First-principles data

- Pt7PdGeSi7 (Pm): rev-vdW-DF2 calculated band gap 0.00 eV
- GeCSi2O8 (P3): HSE06@PBE calculated band gap 6.04 eV
- O3PbSn (P4mm): hybrid DFT (HSE06) calculated band gap 2.02 eV; vs expt.: O3PbSn (Fd-3m): band gap 2.8 eV (powder, UV-vis diffuse reflectance)
- C2N3Ta5 (R-3m), at p = 8 GPa: DFT-PBEsol calculated band gap 0.00 eV
- CsCl-type AuCs: HSE06@PBE calculated band gap 1.25 eV; vs expt.: optical gap 2.6 eV (CsCl type, 298 K)
- As2TaW (Pmm2), uniaxial [001] strain of -1%: DFT-PBEsol calculated band gap 0.00 eV
- Li2Al2SiGe3O12 (P1), +1.6% uniaxial strain along [100]: HSE06@PBE calculated band gap 5.42 eV
- O2Si (P6_222), +1.5% biaxial strain in (10-10), no Poisson relaxation: DFT-PBE calculated band gap 5.31 eV; vs expt.: unstrained O2Si (hexagonal, P3121): band gap 8.9 eV (direct)